When the hafnium tungsten oxide HfWO5 [I4mm] (external pressure of 8 GPa) is calculated with PET-OMAD-S (machine-learned potential), the mean atomic volume is 18 Å^3/atom.
We ran LDA on the yttrium gallium aluminum nitride YGa2AlN4 [Pm] and found that its ΔEf is -1.2 eV atom⁻¹.
When Na2S [P63/mmc] (at 2 GPa) is calculated with PBE, the me* is 0.24 m_0.
When Mn2ZrTiO6 [R3] (+2.4% biaxial strain in the (0001) plane) is calculated with PBEsol (remark: not the ground state), the cell parameter a is 5.394 Å, the lattice constant c is 13.74 Å, the density is 4.965 g cm⁻³, the mean nearest-neighbor separation is 2.017 Å, the minimum distance from Ti to its nearest neighbors is 1.925 Å and the longest Ti–neighbour distance in the first coordination sphere is 2.071 Å.
When Ga4N3P [P-43m] is calculated with PBEsol, the bulk modulus B0 is 147 GPa.
We ran HSE06@PBE on the lanthanum oxide La2O3 [P6/mmm] (biaxially strained by +2% in the (0001) plane) and found that its computed smallest direct gap is 3.496 eV. In experiments on La2O3 (C-form, Ia-3), the optical gap is 5.6 eV (film, onset of strong absorption, UV absorption edge).
We ran r²SCAN on MgSO4 [Cmcm] (-1.5% biaxial strain in the (001) plane) and found that its me* is 0.50 m_0.
When VPtSi [F-43m] (on the lattice of VCoSi) is calculated with LDA, the DOS within ~0.2 eV of EF is 1.003 states/eV per atom, the average band velocity magnitude at EF is 2.473 10⁵ m/s, the maximum site-projected spin moment is 0.000 μ_B and the electron spin polarization in an energy window around EF is 5.45 %.
When SrLi4Te2Br2 [P4/mmm] is calculated with SevenNet-0+D3(BJ) (machine-learned potential), the elastic stiffness constant C44 is 5.75 GPa.
When the zirconium molybdenum sulfide ZrMoS5 [I4mm] (external pressure of 2 GPa) is calculated with PET-OMat-S (machine-learned potential), the mean atomic volume is 34 Å^3/atom.
When SnHgSeTe [Ima2] (external pressure of 1.5 GPa) is calculated with PBE, the cell parameter a is 7.185 Å, the b-axis length is 7.444 Å, the lattice constant c is 8.254 Å, the density is 7.913 g cm⁻³, the mean nearest-neighbor separation is 2.849 Å and the minimum distance from Se to its nearest neighbors is 2.749 Å.
We ran EAM (force field) on the Ta-W compound TaW7 [P2/m] and found that its mean atomic volume is 16 Å^3/atom.
We ran PET-MAD-S 1.6 (machine-learned potential) on the aluminum indium gallium oxide AlInGa2O6 [P-3m1] (biaxially strained by -1% in the (0001) plane) and found that its mean atomic volume is 10 Å^3/atom.
We ran LDA on the Zn-Bi compound ZnBi [Pbca] and found that its mean atomic volume is 26 Å^3/atom. Experimentally, ZnBi (P63mc) has a volume of 33.44 Å³/atom (diffraction).
When an atomically thin sheet of BiSbSe2Te is calculated with LDA (remark: without LO-TO splitting), the maximum zone-center phonon frequency (no LO-TO splitting) is 192 cm^-1.
We ran r2SCAN+D3(BJ) on ZnGeN2 [P-6m2] (keeping the ZnSiN2 lattice) and found that its mean nearest-neighbor separation is 1.802 Å and its mean Ge-site bond distance (CN = 3) is 1.802 Å.
When the titanium tantalum nitride Ti2Ta3N5 [R-3m] (external pressure of 20 GPa) is calculated with PBEsol, the mean atomic volume is 9 Å^3/atom.
When the zirconium titanium oxide ZrTiO4 [P2_1/m] (biaxially strained by +0.75% in the (100) plane) is calculated with PBE, the longest O–neighbour distance in the first coordination sphere is 2.148 Å and the εzz (z normal to the (100) plane) is -0.376 %.
We ran PET-OMat-S (machine-learned potential) on the lanthanum cobalt palladium silicide LaCoPdSi2 [I-4m2] and found that its bulk modulus B0 is 113 GPa.
When anatase (TiO2) (biaxially strained by -1% in the (001) plane) is calculated with PBEsol, the lowest zone-center optical phonon frequency (negative if imaginary) is 155.4 cm^-1.
We ran LDA on the gallium antimonide GaSb [Cmcm] (external pressure of 2 GPa) and found that its DOS within ~0.2 eV of EF is 0.344 states/eV per atom, its average band velocity magnitude at EF is 10.40 10⁵ m/s and its enthalpy relative to the R-3m phase is -204.3 meV/atom.
When LaScO3 [P3m1] is calculated with r²SCAN, the computed band gap is 4.0 eV. Experiment gives LaScO3 (Pnma) a band gap of 6.0 eV (onset of optical conductivity).
When PtTe2 [P-3m1] is calculated with rev-vdW-DF2, the DOS within ~0.2 eV of EF is 0.426 states/eV per atom.
When the titanium tungsten nitride TiWN2 [P-6m2] (under biaxial strain of +2% in the (0001) plane, other dimensions fixed) is calculated with PBEsol+SOC, the average band velocity magnitude at EF is 2.563 10⁵ m/s.
When the hafnium tantalum tungsten carbide Hf2Ta3WC6 [C2] is calculated with PBEsol (remark: doubtful: it includes the strain energy of another functional's geometry), the ΔEf is -0.7 eV atom⁻¹.
When the zinc tin oxide Zn2Sn3O8 [C2/m] (external pressure of 4.5 GPa) is calculated with PBE, the computed band gap is 1.6 eV.
When the indium gallium phosphide InGaP2 [P3m1] is calculated with PBEsol+D3(BJ) (remark: without LO-TO splitting), the maximum zone-center phonon frequency (no LO-TO splitting) is 368 cm^-1. In experiments on InGaP2 (alloy, F-43m), the highest zone-centre phonon is 372 cm⁻¹ (infrared transmission).
When an atomically thin sheet of strontium tin oxide SrSn3O4 is calculated with PW91 (remark: doubtful), the CBM depth below vacuum is 1.3 eV.
When Sn3GeSi2N8 [Pm] (ε_[010] = +1.5%, uniaxial) is calculated with HSE06@PBE, the computed smallest direct gap is 2.293 eV.
We ran PBE on HfSiO4 [F-43m] (remark: without LO-TO splitting) and found that its maximum zone-center phonon frequency (no LO-TO splitting) is 1055 cm^-1. When HfSiO4 (I41/amd) is measured, the highest zone-centre phonon is 1018 cm⁻¹ (Raman spectroscopy).
When an atomically thin sheet of bismuth chloride BiCl3 is calculated with PBEsol, the CBM depth below vacuum is 4.3 eV.
When an atomically thin sheet of CuTe2I is calculated with HSE06, the VBM depth below vacuum is 5.8 eV.